| Crystal | Symmetry | System | Method | Mean atomic volume [Å³ per atom] | lab value |
|---|---|---|---|---|---|
| orthorhombic TiFe5 | Cmmm, orthorhombic | - | PET-OMat-S (machine-learned potential) | 12 | - |
| tetragonal Mg3Cu2In | P4/mmm, tetragonal | - | PBEsol | 18 | - |
| wurtzite BeO | - | -1% strain applied along the [11-20] axis | Tersoff (force field) | 7 | unstrained BeO (P63mc): volume = 6.90 Å³/atom (diffraction) |
| orthorhombic BaZnSn | Cmcm, orthorhombic | - | r²SCAN | 32 | BaZnSn (P63/mmc): volume = 31.37 Å³/atom (diffraction) |
| scheelite ScVO4 | - | - | r2SCAN+rVV10 | 10 | ScVO4 (I41/amd): volume = 11.72 Å³/atom (diffraction) |
| Ni2B | I4/mcm | - | PET-MAD-S 1.6 (machine-learned potential) | 9 | volume = 8.82 Å³/atom (diffraction) |
| triclinic Zn3V2O8 | P-1, triclinic | at p = 10 GPa | MACE-MPA-0 (machine-learned potential) | 11 | - |
| rhombohedral B5N2P2As | R3m, rhombohedral | - | AM05 | 10 | - |
| hexagonal TiNbWN3 | P-6, hexagonal | - | r2SCAN+SOC | 10 | - |
| trigonal Cu3Ir4Si2 | P-3m1, trigonal | - | MACE-MPA-0 (machine-learned potential) | 13 | - |
| monoclinic MgGeP2O8 | C2/m, monoclinic | +1% strain applied along the [001] axis | LDA | 10 | - |
| orthorhombic BaSrPt2Ge6 | Amm2, orthorhombic | - | PET-MAD-S 1.6 (machine-learned potential) | 21 | - |
| cubic WMnFeAl | F-43m, cubic | - | SCAN | 12 | - |
| triclinic YScS4 | P-1, triclinic | - | PET-OMat-S (machine-learned potential) | 21 | - |
| monoclinic TaNbAsP | Pc, monoclinic | - | SevenNet-l3i5 (machine-learned potential) | 17 | - |
| tetragonal BaO2 | - | - | r2SCAN+D4 | 16 | volume = 16.33 Å³/atom (diffraction) |
| In2Ga2NAs3 | P3m1 | - | r²SCAN | 23 | - |
| tetragonal MgZn8 | I4/mmm, tetragonal | - | LDA | 14 | - |
| trigonal HfMoS3Te | P3m1, trigonal | (0001) plane strained biaxially by -0.8% | r2SCAN+rVV10 | 21 | - |
| Ga2AlPSb2 | P3m1 | - | HSE06 | 26 | - |
| LuTaN2O | Ima2 | - | r²SCAN | 12 | - |
| trigonal Cd4Hg2STe5 | P3m1, trigonal | (0001) plane strained biaxially by -1% | PBEsol | 32 | - |
| triclinic ordered CaBr0.5Cl3.5 | P1, triclinic | - | PBEsol | 27 | - |
| V6PdSb | Pm-3 | - | r²SCAN | 14 | - |